Q: What does DFT (PBEsol) give for AuPd₄ (space group Immm, No. 71) (remark: without LO-TO splitting)?
A: The highest phonon wavenumber at q = 0 (without LO–TO splitting) is 207 1/cm.

In experiments on ZnO (P63mc), the highest zone-centre phonon is 552 cm⁻¹ (the silent B1 mode, at 10 K, by inelastic neutron scattering, on a single crystal).
Task: estimate the DFT (PBEsol) result for rock-salt ZnO (space group Fm3̄m, No. 225) (+0.75% axial strain in the [001] direction) (remark: without LO-TO splitting).
Answer: highest phonon wavenumber at q = 0 (without LO–TO splitting) 246 1/cm

Task: estimate the HSEsol result for AlTi₂NbB (space group P4/mmm, No. 123) (lattice parameters set to HfTi₂AlB values) (remark: without LO-TO splitting).
Answer: highest phonon wavenumber at q = 0 (without LO–TO splitting) 731 1/cm

Task: estimate the DFT (PBEsol) result for Cu₄PtRuMg₂ (space group I4/mmm, No. 139) (remark: without LO-TO splitting).
Answer: highest phonon wavenumber at q = 0 (without LO–TO splitting) 337 1/cm

Q: What does DFT (PBEsol) give for BiAlZn₂O₆ (space group R3, No. 146) (remark: without LO-TO splitting)?
A: The highest phonon wavenumber at q = 0 (without LO–TO splitting) is 601 1/cm.

Task: estimate the DFT (r2SCAN) result for PbSnSr₂Si (space group Pm, No. 6) (+2.4% equibiaxial strain in (010)) (remark: without LO-TO splitting).
Answer: highest phonon wavenumber at q = 0 (without LO–TO splitting) 269 1/cm

Task: estimate the HISS result for HfNi4 (space group I4/m) (remark: without LO-TO splitting).
Answer: highest phonon wavenumber at q = 0 (without LO–TO splitting) 241 1/cm

Task: estimate the DFT (r2SCAN) result for ordered Cs₁.₅K₀.₅AuAs₀.₅P₀.₅ (space group Pm, No. 6) (remark: without LO-TO splitting).
Answer: highest phonon wavenumber at q = 0 (without LO–TO splitting) 290 1/cm

Q: What does vdW-DF-C09 give for Rb2LiBi (space group Cmcm) (+2% biaxial strain in the (001) plane) (remark: without LO-TO splitting)?
A: The highest phonon wavenumber at q = 0 (without LO–TO splitting) is 402 1/cm.

Q: What does N12 give for InScS₂ (space group P6₃/mmc, No. 194) (remark: without LO-TO splitting)?
A: The highest phonon wavenumber at q = 0 (without LO–TO splitting) is 363 1/cm.

Task: estimate the DFT (r2SCAN) result for Fe₃MoSi₂ (space group P4/mmm, No. 123) (-0.8% axial strain in the [001] direction) (remark: without LO-TO splitting).
Answer: highest phonon wavenumber at q = 0 (without LO–TO splitting) 476 1/cm

Task: estimate the DFT (r2SCAN) result for La2Pd2PBiO2 (space group P4mm) (remark: without LO-TO splitting).
Answer: highest phonon wavenumber at q = 0 (without LO–TO splitting) 383 1/cm

Q: What does DFT (PBEsol) give for YTiInGa (space group F-43m) (remark: not the ground state; without LO-TO splitting)?
A: The highest phonon wavenumber at q = 0 (without LO–TO splitting) is 181 1/cm.

Task: estimate the DFT (PBEsol) result for InPt₂Zn (space group Pmm2, No. 25) (lattice parameters set to MgPt₂In values) (remark: without LO-TO splitting).
Answer: highest phonon wavenumber at q = 0 (without LO–TO splitting) 172 1/cm

Q: What does MACE-MPA-0+D3(BJ) (machine-learned potential) give for Al₄Sr₂BaO₉ (space group R3̄m, No. 166) (remark: without LO-TO splitting)?
A: The highest phonon wavenumber at q = 0 (without LO–TO splitting) is 752 1/cm.

Q: What does DFT (PBEsol) give for ordered SrTe₀.₂₅Se₀.₇₅ (space group R3̄m, No. 166) (lattice parameters set to Ba₄TeSe₃ values) (remark: without LO-TO splitting)?
A: The highest phonon wavenumber at q = 0 (without LO–TO splitting) is 154 1/cm.